DFT results

B3N2Sb (P63/mmc) was studied in rVV10, where its ρ_calc equals 3.500 g/cc, its average distance from each atom to its closest neighbor equals 1.817 angstrom, its cell parameter a equals 3.147 angstrom and its ⟨d⟩ from the Sb site to its 3 NNs equals 1.817 angstrom. NaLaO2 (R-3m) was studied in LDA, where its ρ_calc equals 5.272 g/cc, its average distance from each atom to its closest neighbor equals 2.447 angstrom, its cell parameter a equals 3.620 angstrom, its c-axis length equals 16.14 angstrom and its ⟨d⟩ from the Na site to its 6 NNs equals 2.574 angstrom. Cd2SSe (R-3m, No. 166) was studied in GGA-PBEsol, where its ρ_calc equals 6.626 g/cc, its average distance from each atom to its closest neighbor equals 2.743 angstrom, its cell parameter a equals 3.901 angstrom, its c-axis length equals 19.16 angstrom and its ⟨d⟩ from the Cd site to its 6 NNs equals 2.761 angstrom. Within GGA-PBE, the cobalt hafnium silicide Co2HfSi2 (I4/mmm, No. 139) is found to have a ρ_calc of 8.773 g/cc, an average distance from each atom to its closest neighbor of 2.366 angstrom, a cell parameter a of 3.728 angstrom, a c-axis length of 9.605 angstrom and a ⟨d⟩ from the Hf site to its 16 NNs of 2.960 angstrom. AgGaSSe (P-6m2, No. 187) was studied in PBE+D3(BJ), where its ρ_calc equals 5.127 g/cc, its average distance from each atom to its closest neighbor equals 2.438 angstrom, its cell parameter a equals 3.683 angstrom, its c-axis length equals 15.92 angstrom and its ⟨d⟩ from the Ag site to its 4 NNs equals 2.576 angstrom. Zn2TeS (P4/mmm, No. 123) was studied in GGA-PBEsol, where its ρ_calc equals 6.187 g/cc, its average distance from each atom to its closest neighbor equals 2.690 angstrom, its cell parameter a equals 3.805 angstrom, its c-axis length equals 5.384 angstrom and its ⟨d⟩ from the Zn site to its 6 NNs equals 2.691 angstrom. Within GGA-PBEsol, the magnesium cadmium telluride Mg3CdTe4 (P-43m, No. 215) is found to have a ρ_calc of 4.318 g/cc, an average distance from each atom to its closest neighbor of 2.787 angstrom, a cell parameter a of 6.444 angstrom and a ⟨d⟩ from the Mg site to its 4 NNs of 2.785 angstrom. Within GGA-PBEsol, gallium antimonide is found to have a ρ_calc of 5.567 g/cc, an average distance from each atom to its closest neighbor of 2.647 angstrom, a cell parameter a of 6.113 angstrom and a ⟨d⟩ from the Ga site to its 4 NNs of 2.647 angstrom. In the lab, GaSb (F-43m) shows a density of 5.613 g/cm³ (cubic, 298 K) and a = 6.096 Å (zincblende, 300 K).